DFT results

[PBE] rhombohedral PdTe [R3̄m]: calculated Eg = 0.00 eV; vs lab value: PdTe (P63/mmc): band gap 0 eV (a metal, no gap)
[MACE-MPA-0 (machine-learned potential)] Ba2BiNbO6 [P4/mmm]: frequency of the lowest Γ-point optical mode (negative values denote imaginary frequencies) = -256.0 1/cm
[PBE+D3(BJ)] trigonal ordered In₀.₅Ga₀.₅Se [P3̄m1]: cell parameter a = 3.894 angstrom, c = 16.41 angstrom, mass per unit volume = 5.279 g/cm3, mean nearest-neighbour (NN) spacing = 2.572 angstrom
[HSE06] rock-salt ScN [Fm-3m], -1.5% biaxial strain in the (001) plane: calculated minimum vertical band gap = 1.928 eV; vs lab value: unstrained ScN (rock-salt, Fm-3m): smallest direct gap 2.1 eV
[SevenNet-l3i5 (machine-learned potential)] trigonal Cu₂CdSiO₄ [P3̄m1] (remark: without LO-TO splitting): highest Γ-point phonon frequency = 723 1/cm
[r2SCAN] hexagonal WP [P6̄m2]: calculated Eg = 0.00 eV; vs lab value: WP (B31, Pnma): band gap 0 eV (a metal, no gap)
[PBE] rhombohedral FeCoAl₂As₂ [R3̄m]: heat of formation = -0.28 eV/atom
[PBEsol] trigonal CoCuAl₃ [P3m1], (112̄0) biaxial strain, ε = -2%: density of states within about 0.2 eV of the Fermi energy = 0.274 states/eV per atom, average in-plane stress (tensile positive) = -6.404 GPa
[PBEsol] orthorhombic SnGe₂SiO₈ [Immm]: volume per atom = 9.7 Å³ per atom
[PBEsol] Zn3SnSSe2Te [Pmm2]: volume per atom = 20.8 Å³ per atom
[MACE-MPA-0 (machine-learned potential)] trigonal Cu₆S₅Se [P3m1]: C44 = 16.99 GPa
[PBE+D3(BJ)] monoclinic VSn₃S₈ [P2/m], under uniaxial strain of -0.8% in the [010] direction: net spin moment = 0.06 μB per atom